First-principles data

optB88-vdW gives CsRbInGaO$_4$ (No. 82) a V/N of 19.1 Å3/atom.

SevenNet-l3i5 (machine-learned potential) gives Ba$_2$MoO$_4$ (No. 139) a V/N of 16.6 Å3/atom.

As measured, AgInSe2 (I-42d) has a volume of 27.00 Å³/atom (diffraction). r2SCAN+D4 predicts that chalcopyrite silver indium selenide has a V/N of 27.8 Å3/atom.

rSCAN predicts that Hf4SiC2S (P-6m2) has a V/N of 15.2 Å3/atom.

Experimentally, unstrained InGaO3 (P63/mmc) has a volume of 11.42 Å³/atom (diffraction). optPBE-vdW predicts that hexagonal InGaO$_3$ (No. 194) (biaxial ε$_∥$ = -0.8%, (11-20) plane) has a V/N of 12.0 Å3/atom.

r2SCAN+D3(BJ) gives V$_8$Se$_3$S (No. 107) a V/N of 15.1 Å3/atom.

In the lab, SbNbO4 (Pna21) shows a volume of 13.47 Å³/atom (diffraction). r2SCAN predicts that SbNbO$_4$ (No. 36) has a V/N of 13.9 Å3/atom.

PET-OMat-S (machine-learned potential) gives TiVNi$_2$Si$_4$ (No. 123) a V/N of 12.4 Å3/atom.

r2SCAN predicts that PdPtH$_6$ (No. 148) (biaxial ε$_∥$ = -1.6%, (10-10) plane) has a V/N of 8.4 Å3/atom.

PET-MAD-S 1.6 (machine-learned potential) gives zinc-blende magnesium selenide (biaxial ε$_∥$ = -2.25%, (110) plane) a V/N of 25.7 Å3/atom.

r2SCAN gives CuPd5As (P4/mmm) a V/N of 15.2 Å3/atom.

optB86b-vdW gives V$_3$W$_5$ (No. 229) a V/N of 14.8 Å3/atom.